First-principles data

## rhombohedral MgSc$_{2}$SiO$_{6}$ (space group R$\bar{3}$, No. 148)
HSE06 results
calculated smallest direct gap: 6.647 eV

## Cd2HgZn3Se6 (space group P3m1)
PBEsol results
lowest optical phonon at the zone centre (negative if imaginary): 19.86 cm⁻¹

## tetragonal AgAuCuPSe$_{4}$ (space group I$\bar{4}$, No. 82)
LDA results
formation energy: -0.02 eV per atom

## Ni2PtAg3Bi6 (space group R-3), +1% biaxial strain in the (0001) plane
r2SCAN results
remark: without LO-TO splitting
highest zone-center phonon frequency: 165 cm⁻¹

## orthorhombic WSnO$_{4}$, +0.75% biaxial strain in the (100) plane
r2SCAN results
volume: 13.9 Å³ per atom
observed: unstrained WSnO4 (Pnna): volume 13.65 Å³/atom (diffraction)

## orthorhombic ZnVAlO$_{4}$ (space group Imma, No. 74)
r2SCAN results
volume: 10.0 Å³ per atom

## Cs2KCuF6 (space group Fm-3m), -1.6% biaxial strain in the (111) plane
HSE06 results
largest spin moment on one atom: 1.302 μB
energy relative to the unstrained cell: 1.763 meV/atom
mean in-plane stress, positive in tension: -0.982 GPa

## Hf3TaCN3 (space group P4/mmm)
PBEsol results
remark: without LO-TO splitting
highest zone-center phonon frequency: 665 cm⁻¹

## tetragonal Mg$_{2}$Y$_{2}$CuAu$_{3}$ (space group I4mm, No. 107)
HSE12s results
density of states within about 0.2 eV of the Fermi level: 0.497 states/eV per atom

## trigonal PbGe$_{8}$Si$_{3}$ (space group P3m1, No. 156), at 1 GPa
GFN1-xTB (tight binding) results
remark: without LO-TO splitting
highest zone-center phonon frequency: 383 cm⁻¹

## InGeCrF6 (space group P3)
PBEsol+SOC results
net magnetic moment: 0.33 μB per atom

## monoclinic Sc$_{2}$NbVO$_{7}$ (space group Cm, No. 8)
SOGGA results
mean electron effective mass: 1.01 electron masses

## trigonal Ti$_{5}$MoAl$_{2}$C$_{4}$ (space group P$\bar{3}$m1, No. 164)
PBEsol results
formation energy: -0.74 eV per atom

## monoclinic BiGaO$_{3}$ (space group Cm, No. 8), at 3 GPa
HSE06 results
calculated band gap: 3.24 eV

## tetragonal SrNbNO$_{2}$ (space group P4mm, No. 99)
PET-OMAD-S (machine-learned potential) results
volume: 13.6 Å³ per atom

## monoclinic MgV$_{2}$F$_{6}$ (space group C2/m, No. 12)
rVV10 results
remark: not the ground state
shear modulus (Hill average): 23.42 GPa
Young's modulus (Hill average): 59.36 GPa
largest spin moment on one atom: 2.385 μB
Poisson's ratio (Hill average): 0.267